First-principles data

| Compound | Space group | System | experimental value | Theory | Result |
|---|---|---|---|---|---|
| TaS2 | R-3m | -0.5% biaxial strain in the (0001) plane | unstrained TaS2 (6R, R-3m): a = 3.335, c = 35.85 Å; unstrained TaS2 (hexagonal, P63/mmc): density = 6.86 g/cm³ | PBE+D3(BJ) | lattice constant a 3.311 Å; lattice constant c 35.27 Å; density 7.290 g/cm³; mean distance to the nearest neighbour 2.463 Å; shortest distance from Ta to its first shell of neighbours 2.462 Å; longest distance from Ta to its first shell of neighbours 2.464 Å |
| CrMnO4 | Cmmm | - | - | PBE | longest distance from O to its first shell of neighbours 1.916 Å |
| rhombohedral Mg5Hg3S4Se4 | R3m | -1.5% biaxial strain parallel to (0001) | - | PET-OMAD-S (machine-learned potential) | energy relative to the unstrained cell 2.938 meV/atom; mean in-plane stress, positive in tension -1.262 GPa |
| simple cubic germanium | - | - | Ge (Fd-3m): volume = 22.63 Å³/atom (298 K, diffraction) | PBE | volume 20 Å³/atom |
| Ca2SeTe | R-3m | -3% biaxial strain in the (10-10) plane, other dimensions held | - | PET-OMAD-S (machine-learned potential) | energy relative to the unstrained cell 17.81 meV/atom; mean in-plane stress, positive in tension -3.655 GPa |
| orthorhombic Cd2SSe | I212121 | +2% biaxial strain parallel to (001) | - | r2SCAN | volume 27 Å³/atom |
| tetragonal LuBiAl2O6 | P4/mmm | pressurized to 2.5 GPa | - | PBE | volume 10 Å³/atom |
| orthorhombic MgZnO2 | Pmn21 | uniaxially strained by +2% along [010] | - | rigid-ion Morse (force field) | volume 12 Å³/atom |
| antiperovskite Sc3InB | Pm-3m | pressurized to 12 GPa | - | PBEsol | theoretical band gap 0.0 eV |
| Pd2Ni2GeSi3 | Pm | -1.5% biaxial strain in the (001) plane | - | WC | theoretical band gap 0.0 eV |
| rhombohedral V3AlO6 | R3 | - | - | PBE | largest spin moment on one atom 1.221 μB |
| W3Mn | R-3m | on the lattice of W3Re | - | PBEsol | mean distance to the nearest neighbour 2.715 Å; mean distance from the Mn site to its 8 nearest neighbours 2.717 Å |